MgGeP2O8 (C2/m, No. 12), -2% uniaxial strain along [001]
functional: r²SCAN
volume: 10 Å³/atom

SrLa3Zn2 (P4/mmm, No. 123)
functional: PET-OMAD-S (machine-learned potential)
volume: 31 Å³/atom

CsLiS (P4/nmm)
functional: PBEsol
remark: doubtful
hole eff. mass (directional harmonic avg.): 1.186 m0

Ta3Tl (P4/mmm, No. 123), at 3 GPa
functional: HSE06
volume: 19 Å³/atom

VNi2Ga (P4/mmm)
functional: r²SCAN
volume: 12 Å³/atom
lab value: VNi2Ga (Fm-3m): volume = 12.23 Å³/atom (diffraction)

ZrPd2P2 (P-3m1)
functional: r²SCAN+rVV10
mean density of states in a window of roughly ±0.2 eV centred on EF: 0.610 states/eV per atom

Sr5MgN2Sb2 (I4/mmm, No. 139)
functional: PBEsol
bulk elastic modulus: 54 GPa

RuNi2Cu (P-6m2, No. 187)
functional: HSE06
remark: without LO-TO splitting
highest-frequency Γ mode without LO–TO splitting: 269 1/cm

CaCd2As2 (P-3m1)
functional: PET-OMAD-S (machine-learned potential)
single-crystal elastic constant C44: 26.54 GPa
νH: 0.267
longitudinal wave velocity of the polycrystalline aggregate: 3.986 km s⁻¹
transverse elastic wave velocity in the polycrystal: 2.246 km s⁻¹
elastic Debye temperature θD: 259.9 K

Ta2Mn3Si (R-3m, No. 166)
functional: OFR2
volume: 13 Å³/atom

PdIn (P213, No. 198)
functional: vdW-DF3-opt2
mean density of states in a window of roughly ±0.2 eV centred on EF: 0.287 states/eV per atom

titanium orthosilicate (Cmmm, No. 65)
functional: PBEsol
remark: without LO-TO splitting
highest-frequency Γ mode without LO–TO splitting: 849 1/cm